rutile HfO2 (P42/mnm); GW (G0W0 from PBE); calculated lowest direct bandgap 5.543 eV; vs observed: HfO2 (monoclinic, P21/c): smallest direct gap = 5.61 eV (powder, 300 K, diffuse reflectance)
ZnO (P4₂/mnm); HSE06@PBE; calculated lowest direct bandgap 2.486 eV; vs observed: ZnO (P63mc): band gap = 3.3 eV (298 K)
Mg₃Se₂Te (P3m1), +1.5% biaxial strain in (0001), no Poisson relaxation; DFT-PBEsol; calculated lowest direct bandgap 1.592 eV
ordered PbS₀.₂Te₀.₈ (I4/mmm), +3.38% shear, axes [001] and [100]; DFT-r2SCAN; calculated lowest direct bandgap 0.677 eV
Ga₃AsP₂O₁₂ (C2), biaxially strained by +0.8% in the (001) plane; DFT-PBEsol; calculated lowest direct bandgap 3.794 eV
wurtzite BeS (P63mc); DFT-r2SCAN; calculated lowest direct bandgap 5.656 eV
Bi₂Te₂S (R3̄m); GW (G0W0 from PBE); calculated lowest direct bandgap 0.326 eV; vs observed: band gap = 0.22 eV (polycrystal, from the Seebeck coefficient against temperature)
BaPbTiSnO6 (P42/mmc), -1.6% uniaxial strain along [001]; RPBE; calculated lowest direct bandgap 2.685 eV
KNbSe₂ (P6₃/mmc), biaxially strained by -2% in the (0001) plane; DFT-PBE; calculated lowest direct bandgap 1.270 eV
LaNbSe₄ (I4₁/a), biaxially strained by -3% in the (001) plane; HSE06@PBE; calculated lowest direct bandgap 1.792 eV
AlB₂P₃ (P3m1), uniaxially strained by +1% along [0001], zero transverse strain; HSE06@PBE; calculated lowest direct bandgap 2.263 eV
Mg2InAl3O8 (R-3m), -3% biaxial strain in the (10-10) plane; DFT-PBEsol; calculated lowest direct bandgap 3.754 eV
ordered WS₁.₅Se₀.₅ (P3̄m1); HSE06@PBE; calculated lowest direct bandgap 1.532 eV
ScNbN₂O (Cmmm); GW (G0W0 from PBE); calculated lowest direct bandgap 2.532 eV
Ta₂O₅ (Cmmm); DFT-r2SCAN; calculated lowest direct bandgap 3.321 eV; vs observed: Ta2O5 (Amm2): band gap = 4.0 eV (powder, diffuse reflectance)
α-Li₂O, biaxially strained by +1.2% in the (001) plane; GW (G0W0 from PBE); calculated lowest direct bandgap 7.419 eV
rock salt LiCl (Fm3̄m); GW (G0W0 from PBE); calculated lowest direct bandgap 9.142 eV; vs observed: band gap = 9.5 eV (NaCl structure, approximate value)
ZrPtS4 (C2/m); PBE0@PBE; calculated lowest direct bandgap 2.182 eV
HgZn₂S₂Se (Imm2); DFT-PBE; calculated lowest direct bandgap 0.678 eV
RbGaO₂ (Fd3̄m); DFT-r2SCAN; calculated lowest direct bandgap 3.320 eV
α-Ga2O3 (R-3c); GW (G0W0 from PBE); calculated lowest direct bandgap 4.753 eV; vs observed: smallest direct gap = 5.32 eV (corundum)
NaSbF₄ (R3̄m); HSE06@PBE; calculated lowest direct bandgap 5.004 eV
ordered WS₁.₂₅Se₀.₇₅ (P3m1), -3% biaxial strain in (0001), no Poisson relaxation; DFT-PBE; calculated lowest direct bandgap 1.602 eV
HfZr₂TiO₈ (Cm), biaxially strained by +1.5% in the (010) plane; DFT-PBEsol; calculated lowest direct bandgap 3.034 eV